Calculated properties

At the AM05+U level, BaSrMnSnO6 in P3m1 shows a magnetic moment per atom of 0.30 μ_B/atom.

At the EAM (force field) level, Ni2WFe7 in #38 (remark: doubtful: it relaxed to a cell whose proportions differ from the given one's by over 8%) shows a volume of 12.1 Å³/atom.

At the r2SCAN meta-GGA level, SnAgCu2 in #225 shows a lattice constant a of 6.300 angstrom, a volumetric mass density of 9.393 g/cm³, a mean nearest-neighbour distance of 2.728 angstrom and an average distance from Cu to its 8 nearest neighbors of 2.728 angstrom.

According to RPBE, CoMo2S4(100) in #12 (5.6 Å film) (remark: doubtful: it includes the strain energy of another functional's geometry) has a surface energy σ of 2.28 J/m^2.

At the DFT (PBE) level, a (0001) slab of Ag (about 7 Å thick, with Au for the outermost Ag) shows a mean density of states in a window of roughly ±0.2 eV centred on EF of 0.304 states/eV per atom.

According to AM05, a N-for-O substitution (N_O) (next to 1 Hf and 2 Sn) in SnHfO4 in #65 (1 in 16) has a net spin magnetic moment per cell of 1 μB and a maximum spin magnetic moment on a single atom of 0.666 μB.

According to DFT (PBE), WZrHf2O8 in #115 has a volume of 10.9 Å³/atom.

At the HSE06 hybrid DFT level, a substitutional O impurity (O_C) in a sheet of C (1 in 32) (remark: doubtful) shows a calculated largest energy gap near the Fermi level of 0.809 eV.

At the WC level, hexagonal close-packed Y(0001) (8.4 Å film) shows a calculated band-gap energy of 0.00 eV. Measurements on bulk Y (α, P63/mmc) find a band gap of 0 eV (a metal, no gap).

According to DFT (PBEsol), Co2MnWP2(100) in #31 (5.3 Å film) has a mean density of states in a window of roughly ±0.2 eV centred on EF of 0.994 states/eV per atom, a spin polarisation of the electronic states near the Fermi level of 5.91 % and a maximum spin magnetic moment on a single atom of 2.916 μB.

According to DFT (PBE), NiCoSi2As2 in #160 has a volume of 14.9 Å³/atom.

According to DFT-LDA, ZnMg3O4(11-20) in #166 (7.5 Å film) has a VBM depth below vacuum of 4.91 eV.

At the SevenNet-l3i5+D3(BJ) (machine-learned potential) level, neutral antisite Al on the Ga sublattice (Al_Ga) in AlGaPSb in #8 (under -1.5% of biaxial strain in the (10-10) plane (on the ordered crystal's own axes), 36-atom cell, from the pure elements) shows an E_f of 0.04 eV.

According to DFT (PBE), NbTiGe4 in #22 has a volume of 16.3 Å³/atom.

According to Stillinger-Weber (force field), Hg4SeTe2S in #6 has a volume of 29.9 Å³/atom.

At the SevenNet-0 (machine-learned potential) level, InScGa2O6 in #1 shows an enthalpy of formation of -2.15 eV per atom.

According to DFT (PBEsol), FeLiRb2F6(11-20) in #164 (12.1 Å film) has a calculated band-gap energy of 0.93 eV.

According to PBE+D3(BJ), a sheet of 1T-PtSe2 in P-3m1 (4 layers) (remark: doubtful) has a mean density of states in a window of roughly ±0.2 eV centred on EF of 0.192 states/eV per atom.

At the r2SCAN+D3(BJ) level, WSSe in #8 shows a lattice constant a of 27.32 angstrom, a b of 3.237 angstrom, a lattice parameter c of 6.678 angstrom, a volumetric mass density of 8.452 g/cm³, a mean nearest-neighbour distance of 2.450 angstrom and a ∠(a, c) of the conventional cell of 101.1 degrees.

At the DFT (PBEsol) level, a Bi-for-Te substitution (Bi_Te) in MnTe2 in #205 (1 in 16) (remark: not the ground state) shows a mean density of states in a window of roughly ±0.4 eV centred on EF of 0.811 states/eV per atom, a spin polarisation of the electronic states near the Fermi level of -34.07 %, a net spin magnetic moment per cell of 24.16 μB and a maximum spin magnetic moment on a single atom of 3.284 μB.

According to PET-MAD-S 1.6 (machine-learned potential), Al2InN3 in #156 has a volume of 12.1 Å³/atom.

According to DFT (PBE), Zn2CdTeSe2 in #156 has a volume of 27.6 Å³/atom.

According to DFT (PBEsol), a (001) slab of periclase (MgO) (12.6 Å film) has a surface energy σ of 1.01 J/m^2. When the (001) surface of MgO (Fm-3m) is measured, the surface energy is 1.15 J/m² (rock-salt, (001) face).

According to DFT (PBE), Ag3In2BiO6 in C2/m has a CBM effective mass of 0.89 m₀.

According to PET-OMat-S (machine-learned potential), a Cu-for-Zn substitution (Cu_Zn) (site 1 of 3) in Zn3Cd3S5Te in #156 (1 in 9) has a substitutional energy of 1.46 eV.

According to DFT (PBEsol), a Cd-for-In substitution (Cd_In) (4-fold site) in AlGaIn2O6 in #8 (1 in 6) has a net spin magnetic moment per cell of 1 μB and a maximum spin magnetic moment on a single atom of 0.183 μB.

At the DFT-LDA level, In3NAs2(11-20) in #156 (8.0 Å film) shows a surface energy σ of 0.42 J/m^2.

According to SevenNet-0 (machine-learned potential), NiCoFe in #107 (remark: doubtful: it relaxed to a cell whose proportions differ from the given one's by over 8%) has an incompressibility of 57 GPa. As measured, NiCoFe (alloy, Fm-3m) has a bulk modulus of 177 GPa (from single-crystal sound velocities).

At the DFT (PBEsol) level, In2BAs3 in #44 shows an enthalpy of formation of 0.03 eV per atom.

At the rev-vdW-DF2 level, a neutral Ge vacancy (V_Ge) (site 7 of 11) in Ge11Si4C in #6 (32-atom cell, from the pure elements) (remark: doubtful: it includes the strain energy of another functional's geometry) shows an E_f of 2.28 eV.

According to HSE03, HgCdSSe(11-20) in #160 (6.4 Å film) has a calculated lowest direct band-gap energy E_dir of 1.813 eV.

At the DFT (PBEsol) level, a sheet of ZrSn2S6 shows an electron affinity χ of 5.68 eV.